According to PBE, BaTiSe₃ (Pm) (on the lattice of BaTiS3) (remark: doubtful) has a near-Fermi-level density of states (DOS, window half-width ≈ 0.2 eV) of 0.214 states/eV per atom.

According to PBE+rVV10L, an ultrathin sheet of In₂Te₂S has a near-Fermi-level density of states (DOS, window half-width ≈ 0.2 eV) of 0.370 states/eV per atom.

At the PBEsol level, Sn₂SiC₃ (Cm) shows a near-Fermi-level density of states (DOS, window half-width ≈ 0.2 eV) of 0.238 states/eV per atom.

According to PBE, PbSnS₃ (R3m) has a near-Fermi-level density of states (DOS, window half-width ≈ 0.2 eV) of 0.152 states/eV per atom.

At the LDA level, Mo4As3P (C2) (+1% biaxial strain in the (100) plane, other dimensions held) shows a near-Fermi-level density of states (DOS, window half-width ≈ 0.2 eV) of 0.681 states/eV per atom, a total energy per atom referenced to zero strain of 4.628 meV/atom and an average in-plane stress (σxx + σyy)/2 (tensile > 0) of 4.966 GPa.

According to PBEsol, HfZrCN (P3m1) (+1.2% uniaxial strain along [1-100]) has a near-Fermi-level density of states (DOS, window half-width ≈ 0.2 eV) of 0.323 states/eV per atom, a Fermi-surface average of vF of 5.022 10⁵ m/s, a total energy per atom referenced to zero strain of 2.203 meV/atom and a uniaxial stress σ (positive in tension) of 5.002 GPa.

According to PBE, PtNi3 (Cmmm) has a near-Fermi-level density of states (DOS, window half-width ≈ 0.2 eV) of 1.587 states/eV per atom, a spin polarisation of the electronic states near the Fermi level of -71.16 % and a largest atomic spin magnetic moment of 0.820 μ_B.

At the PBEsol level, YSc₂N₃ (P3̄m1) shows a near-Fermi-level density of states (DOS, window half-width ≈ 0.2 eV) of 0.029 states/eV per atom.

At the LAK level, Co2FeAl (Fm-3m) (remark: doubtful) shows a near-Fermi-level density of states (DOS, window half-width ≈ 0.2 eV) of 0.300 states/eV per atom and a spin polarisation of the electronic states near the Fermi level of 14.34 %.

According to PBE, CuAl2 (Fm-3m) (on the lattice of AuAl2) has a near-Fermi-level density of states (DOS, window half-width ≈ 0.2 eV) of 0.341 states/eV per atom, a Fermi-surface average of vF of 10.68 10⁵ m/s, a GH of 36.26 GPa, a VRH Young's modulus of 85.57 GPa, a c11 of 79.81 GPa and a c12 of 26.91 GPa. Experimentally, unstrained CuAl2 (I4/mcm) has a shear modulus of 41.4 GPa (4.2 K, ultrasonic pulse-echo) and a Young's modulus of 103 GPa.

At the PBEsol level, CdSbSnCl (Pmmn) shows a near-Fermi-level density of states (DOS, window half-width ≈ 0.2 eV) of 0.247 states/eV per atom.

At the LDA level, CuAl (Fd3̄m) shows a near-Fermi-level density of states (DOS, window half-width ≈ 0.2 eV) of 0.396 states/eV per atom and a Fermi-surface average of vF of 8.304 10⁵ m/s.

At the rSCAN level, IrPdGe2 (Pmc21) shows a near-Fermi-level density of states (DOS, window half-width ≈ 0.2 eV) of 0.169 states/eV per atom.

At the rSCAN level, osbornite (TiN) shows a near-Fermi-level density of states (DOS, window half-width ≈ 0.2 eV) of 0.395 states/eV per atom and a Fermi-surface average of vF of 7.491 10⁵ m/s.

According to PBEsol, AuNiSn2 (P-3m1) has a near-Fermi-level density of states (DOS, window half-width ≈ 0.2 eV) of 0.448 states/eV per atom and a Fermi-surface average of vF of 7.387 10⁵ m/s.

According to PBE+D3(BJ), VPtTe₄ (P2/m) has a near-Fermi-level density of states (DOS, window half-width ≈ 0.2 eV) of 0.584 states/eV per atom, a spin polarisation of the electronic states near the Fermi level of 45.47 % and a largest atomic spin magnetic moment of 1.611 μ_B.

At the PBEsol level, Mg₃SnSe₂Te₂ (Pmmm) (+1.5% uniaxial strain along [001]) shows a near-Fermi-level density of states (DOS, window half-width ≈ 0.2 eV) of 0.069 states/eV per atom, a total energy per atom referenced to zero strain of 1.351 meV/atom and a uniaxial stress σ (positive in tension) of 1.165 GPa.

According to LDA, SnSi₃C₂Ge₂ (Pmm2) (+1.6% biaxial strain in the (001) plane) has a near-Fermi-level density of states (DOS, window half-width ≈ 0.2 eV) of 0.230 states/eV per atom.

At the PBEsol level, FeMn2CGa (P4/mmm) shows a near-Fermi-level density of states (DOS, window half-width ≈ 0.2 eV) of 0.874 states/eV per atom, a spin polarisation of the electronic states near the Fermi level of -21.77 % and a largest atomic spin magnetic moment of 1.419 μ_B.

According to LDA, AgAl (P-6m2) (+1.6% biaxial strain in the (0001) plane) has a near-Fermi-level density of states (DOS, window half-width ≈ 0.2 eV) of 0.253 states/eV per atom, a Fermi-surface average of vF of 9.530 10⁵ m/s, a total energy per atom referenced to zero strain of 3.266 meV/atom and an average in-plane stress (σxx + σyy)/2 (tensile > 0) of 2.112 GPa.

At the PBE level, NiFe (R3̄m) shows a near-Fermi-level density of states (DOS, window half-width ≈ 0.2 eV) of 0.909 states/eV per atom, a Fermi-surface average of vF of 3.432 10⁵ m/s, a spin polarisation of the electronic states near the Fermi level of -62.39 %, a largest atomic spin magnetic moment of 2.551 μ_B and a total-energy difference E − E_P4mm of 46.77 meV/atom. When NiFe (alloy, Fm-3m) is measured, the ordered moment is 2.6 μB (for Fe, neutron diffuse scattering).

According to PBEsol, Ni₂AgCu₃ (Pm) has a near-Fermi-level density of states (DOS, window half-width ≈ 0.2 eV) of 0.627 states/eV per atom.

According to vdW-DF2, WCoSi₄ (P4/mmm) has a near-Fermi-level density of states (DOS, window half-width ≈ 0.2 eV) of 0.291 states/eV per atom.

According to r2SCAN, S (C2/m) (remark: doubtful) has a near-Fermi-level density of states (DOS, window half-width ≈ 0.2 eV) of 0.359 states/eV per atom.

At the LAK level, Fe₂Ni₃Ag₃ (P4mm) shows a near-Fermi-level density of states (DOS, window half-width ≈ 0.2 eV) of 0.782 states/eV per atom and a largest atomic spin magnetic moment of 3.323 μ_B.

According to LAK, MnSn₂ (I4/mcm) (-2.25% biaxial strain in the (100) plane) has a near-Fermi-level density of states (DOS, window half-width ≈ 0.2 eV) of 0.407 states/eV per atom, a spin polarisation of the electronic states near the Fermi level of -14.74 % and a largest atomic spin magnetic moment of 2.924 μ_B. As measured, unstrained MnSn2 (I4/mcm) has an ordered moment of 2.33 μB (for Mn, neutron diffraction).

At the PBEsol level, Sr2ScReO6 (Fm-3m) (+0.75% biaxial strain in the (001) plane) shows a near-Fermi-level density of states (DOS, window half-width ≈ 0.2 eV) of 0.426 states/eV per atom, a total energy per atom referenced to zero strain of 1.495 meV/atom and an average in-plane stress (σxx + σyy)/2 (tensile > 0) of 2.745 GPa.

According to PBE, NiCuAl₂ (P4/mmm) has a near-Fermi-level density of states (DOS, window half-width ≈ 0.2 eV) of 0.226 states/eV per atom and a Fermi-surface average of vF of 9.390 10⁵ m/s.

According to PBE, Pb₂ZrNbO₆ (Fm3̄m) has a near-Fermi-level density of states (DOS, window half-width ≈ 0.2 eV) of 0.378 states/eV per atom.

At the PBE level, ScTiAl₂O₆ (P3̄m1) (on the lattice of ScYAl2O6) shows a near-Fermi-level density of states (DOS, window half-width ≈ 0.2 eV) of 0.274 states/eV per atom, a spin polarisation of the electronic states near the Fermi level of 100 % and a largest atomic spin magnetic moment of 0.737 μ_B.

According to PBEsol, NbCo2Mo (P4mm) (on the lattice of NbW2Mo) has a near-Fermi-level density of states (DOS, window half-width ≈ 0.2 eV) of 1.146 states/eV per atom, a Fermi-surface average of vF of 2.292 10⁵ m/s, a spin polarisation of the electronic states near the Fermi level of -18.78 %, a largest atomic spin magnetic moment of 0.784 μ_B, a directionally averaged bare plasma frequency of 3.745 eV and a Drude ħω_p (ab-plane component) of 4.011 eV.

According to PBE+D3(BJ), TiReSe₄ (P6̄m2) has a near-Fermi-level density of states (DOS, window half-width ≈ 0.2 eV) of 0.678 states/eV per atom, a spin polarisation of the electronic states near the Fermi level of 23.73 % and a largest atomic spin magnetic moment of 0.263 μ_B.